DFT results

InGa3AsBi3 (space group R3m) by optB88-vdW => computed bandgap 0.0 eV
tetragonal yttrium scandium indium nitride (YScIn2N4) (space group P4mm, tetragonal), +2% biaxial strain parallel to (001), zero out-of-plane strain by HSE06 => computed bandgap 1.6 eV
PbSe (space group F-43m) by N12-SX => computed bandgap 1.1 eV; vs expt.: PbSe (phase not stated): band gap 0.26 eV (direct, at L point)
cubic ordered In0.25Ga0.75N (space group P-43m, cubic), +2% [110] uniaxial strain by CAM-B3LYP => computed bandgap 4.9 eV; vs expt.: In0.25Ga0.75N (alloy, P63mc): band gap 2.55 eV (film, 105 nm, 295 K, optical transmission)